First-principles data

With r2SCAN meta-GGA, we obtain for Ba2Sc2O5 in P4/mmm a mean atomic volume of 16 Å³/atom.
With SevenNet-l3i5 (machine-learned potential), we obtain for EuCuSBr in P4/nmm, tetragonal a softest optical mode frequency at q = 0 (negative if unstable) of -94.38 cm^-1.
Calculations on Li2Al2GeO6 in C2/m with DFT (PBEsol) yield an electron effective mass of 0.52 mₑ.
Experimentally, URhAl (P-62m) has a net moment of 0.35 μB/atom (at 2 K, by magnetometry, on a single crystal). Calculations on URhAl in P-62m, hexagonal (uniaxially strained by +0.75% along [0001]) with TM yield a magnetic moment of 0.7 μ_B/atom.
Calculations on GaVO₄ in Cmcm, orthorhombic (uniaxially strained by -0.75% along [100]) with PET-OMat-S+D3(BJ) (machine-learned potential) yield an energy difference ΔE with respect to the unstrained lattice of 0.386 meV atom⁻¹ and a uniaxial normal stress (compression negative) of -1.393 GPa.
Calculations on V₂CoNiSi₂ in P-4m2, tetragonal (+0.5% (001) biaxial strain) with mBEEF yield a density of states within about 0.2 eV of the Fermi energy of 0.512 states/eV per atom and a largest on-site spin moment of 0.648 μB.
With DFT (PBEsol), we obtain for PtZn₂Ge in P6₃/mmc, hexagonal (-1.5% (0001) biaxial strain) a density of states within about 0.2 eV of the Fermi energy of 0.187 states/eV per atom, an energy difference ΔE with respect to the unstrained lattice of 7.979 meV atom⁻¹ and a ⟨σ∥⟩ (tension positive) of -5.452 GPa.
With r2SCAN meta-GGA, we obtain for Gd₂AgZn in P4/mmm, tetragonal (-2% (001) biaxial strain) a mean atomic volume of 23 Å³/atom.